First-principles data

Compound & Space group & System & Functional & Remark & Result & lab value \\
\hline
half-Heusler IrNbGe & F$\bar{4}$3m & - & HSE06 & - & calculated minimum vertical gap between the valence and conduction bands 1.96 eV; calculated fundamental gap including spin–orbit effects 1.27 eV & - \\
Al$_4$BeB$_2$O$_{10}$ & P$\bar{1}$ & - & r²SCAN & - & incompressibility 244 GPa & - \\
(110)-oriented Ga$_7$InZnMg$_3$Te$_{16}$ surface & P$\bar{4}$ & - & r²SCAN & - & specific surface energy 0.4 J m⁻² & - \\
(201)-oriented Ni$_3$P surface & Pnma & no spin & r2SCAN+rVV10 & - & electron work function 5.1 eV & - \\
Cs$_6$K$_6$Ge$_8$Ta$_6$Si$_4$O$_{45}$ & C2 & - & r²SCAN & - & average volume per atom 17 Å³/atom & - \\
Sn$_2$Sm$_2$O$_7$ & Fd$\bar{3}$m & - & r²SCAN & - & shear modulus 99 GPa; Young's modulus E 251 GPa & - \\
Ag2CdGeS4 & Pc & - & HSE06 & - & calculated minimum vertical gap between the valence and conduction bands 2.04 eV; calculated fundamental gap including spin–orbit effects 2.03 eV & Ag2CdGeS4 (orthorhombic, Pna2_1, Pna21): band gap = 2.32 eV; Ag2CdGeS4 (Pna21): band gap = 2.32 eV (UV/vis/NIR diffuse reflectance) \\
Al$_4$Ag$_{27}$Ir & Pm$\bar{3}$m & - & r²SCAN & - & ΔE$_f$ 0.0 eV per atom & - \\
Mo$_2$WTe$_6$ & Cmcm & - & HSE06 & - & calculated minimum vertical gap between the valence and conduction bands 1.37 eV; calculated fundamental gap including spin–orbit effects 1.01 eV & - \\
RuP & P$\bar{1}$ & - & RPBE & - & E$_{ads}$(H) from RPBE -0.34 eV & - \\
VRuBe2 & I4/mmm & - & r²SCAN & - & ΔE$_f$ -0.2 eV per atom & - \\
AlSF & P$\bar{6}$m2 & - & r²SCAN & - & magnetization M 0.0 Bohr magnetons per atom & - \\
LiNiAlI6 & R3 & - & HSE06 & - & calculated E$_{gap}$ 2.8 eV & - \\
KPtBi & I4/mmm & - & r2SCAN+rVV10 & - & magnetization M 0.0 Bohr magnetons per atom & - \\
(22$\bar{1}$)-oriented GaScCaSiO$_6$ surface & P2$_1$/c & - & r²SCAN & perhaps lowered by a distortion & specific surface energy 1.1 J m⁻² & - \\
Na$_{23}$AgC$_{12}$N$_{24}$ & Cm & - & HSE06 & - & calculated E$_{gap}$ 4.0 eV & - \\
(211)-oriented CsCl-type IrHf surface & - & - & PBEsol & - & electron work function 3.9 eV & - \\
orthorhombic ZrCaO$_3$ & Pnma & - & r²SCAN & - & average volume per atom 13 Å³/atom & volume = 12.87 Å³/atom (diffraction) \\
HgFe$_2$Mn & P4/nmm & - & r²SCAN & - & magnetization M 2.3 Bohr magnetons per atom & - \\
(001)-oriented PbRaS$_2$ surface & P2$_1$/c & - & r²SCAN & - & specific surface energy 0.3 J m⁻² & - \\
(10$\bar{1}$0)-oriented TaScNiMgO$_6$ surface & R3 & against: GaAs & HSE06, as a correction to r2SCAN+U & a learned potential puts a cut that couldn't be used 0.26 J/m² lower & HSE06 ionisation potential (IP) 7.44 eV; electron affinity χ calculated with HSE06 2.21 eV & - \\
AlBe$_2$CuS$_4$ & I$\bar{4}$ & - & r²SCAN & - & average volume per atom 16 Å³/atom & - \\
K2Cu2HfTe4 & P42/mcm & - & HSE06 & - & calculated minimum vertical gap between the valence and conduction bands 2.10 eV & - \\
Zr2MoBCN & Cmcm & - & r²SCAN & - & crystallographic density D$_x$ 7.39 g/cm3; energy above the convex hull of competing phases -3 meV atom⁻¹; cohesive energy (E$_{coh}$) 7.13 eV per atom; electronic density of states at the Fermi level N(E$_F$) 0.19 per eV per atom & - \\
AlSi3C3N & Pmn21 & - & r²SCAN & - & crystallographic density D$_x$ 3.23 g/cm3; energy above the convex hull of competing phases 20 meV atom⁻¹; cohesive energy (E$_{coh}$) 6.27 eV per atom & - \\
Co2AgTe & P-3m1 & (01-11) surface & r²SCAN & perhaps lowered by a distortion & specific surface energy 0.3 J m⁻² & - \\
(010)-oriented Hf$_5$Mg$_3$O$_{13}$ surface & P1 & - & r²SCAN & - & specific surface energy 1.5 J m⁻² & - \\
ZrSc$_2$CsAsTe$_3$ & R3m & - & r²SCAN & - & magnetization M 0.0 Bohr magnetons per atom & - \\
InVO4 & Cmcm & - & r²SCAN & - & incompressibility 87 GPa & bulk modulus = 69 GPa (CrVO4-type) \\
LaSCl & P21/c & - & r2SCAN+rVV10 & - & calculated E$_{gap}$ 3.2 eV & - \\
Ni$_4$YCa & Immm & - & r²SCAN & - & incompressibility 97 GPa & - \\
Bi$_6$LaSbS$_{12}$ & P2$_1$/m & - & r2SCAN+rVV10 & - & degree of elongation of the equilibrium particle shape 1.27; flatness of the Wulff polyhedron 1.43; dominant facet family's share of the equilibrium crystal shape (ECS) area 30 %; ⟨γ⟩_Wulff 0.43 J m⁻²; formation energy of a 5 nm nanoparticle -0.595 eV per atom; degree of sphericity of the equilibrium crystal habit 0.88 & - \\